YPtZnAl2 [I4mm] by hybrid DFT (HSE06) => electronic density of states near the Fermi level (within about 0.2 eV) 0.407 states/eV per atom
MgAl2Te4 [I-4] by N12 => calculated band-gap energy 2.3 eV
BaAlP2O8 [P-3m1] by MACE-MPA-0 (machine-learned potential) => ΔEf -2.7 eV atom⁻¹
3C-Ag, ε_biax = +0.75% in the (110) plane by SCC-DFTB (tight binding) => cell volume per atom 19 Å³ per atom; vs experimental value: unstrained Ag (Fm-3m): volume 17.05 Å³/atom (293 K, diffraction)
SrClI [P3m1] by AFQMC => cohesive energy per atom 3.847 eV atom⁻¹
Na2YLiI5Br [P1] by TM (remark: doubtful: it includes the strain energy of another functional's geometry) => ΔEf -1.6 eV atom⁻¹
Ti6CSb [R-3] by MACE-MPA-0 (machine-learned potential) => lowest zone-centre optic mode frequency (negative when imaginary) 83.30 cm-1
Pd2Si [Immm] by hybrid DFT (HSE06) => lowest zone-centre optic mode frequency (negative when imaginary) 94.37 cm-1
Sn2Cd3Se2Te3 [R3m] by hybrid DFT (HSE06) => electronic density of states near the Fermi level (within about 0.2 eV) 0.103 states/eV per atom
Ca2ZnNi2 [Immm] by PBEsol+DMFT => highest long-lived on-site d-electron moment in the paramagnetic (PM) phase 0.042 μ_B, highest instantaneous on-site magnetic moment of the d electrons 0.882 μ_B, mass enhancement factor 1.165
KNbO3 [Amm2], -0.8% biaxial strain in the (010) plane by MS-B86bl => cell volume per atom 14 Å³ per atom; vs experimental value: unstrained KNbO3 (Amm2): volume 12.94 Å³/atom (diffraction)
Sr3GeO5 [P-43m], at 20 GPa by hybrid DFT (HSE06) => lattice parameter a 5.037 Å, crystallographic density Dx 5.398 g/cm³, nearest-neighbor distance averaged over all atoms 2.022 Å, shortest O–neighbor distance in the first coordination shell 1.706 Å, distance from O to its farthest first-shell neighbor 2.656 Å, (V − V0)/V0 -14.58 %
Cu2ZnCl4 [I-42m] by PBEsol+D3 => cell volume per atom 20 Å³ per atom
Hf3TiRu2Pt2Sb4 [C2] by DFT (r2SCAN) => electron band mass 1.09 m₀
YSbO2F2 [P-4m2] by DFT-PBEsol => lowest zone-centre optic mode frequency (negative when imaginary) -86.86 cm-1, threshold energy for strong absorption (10 per micrometer) 3.235 eV, reflectance at 589 nm 18.82 %, n at 589 nm 2.533, extinction coefficient at 589 nm 0.000, n at 193 nm 2.377
Zr6MoSn [Pm-3] by optB88-vdW => cell volume per atom 21 Å³ per atom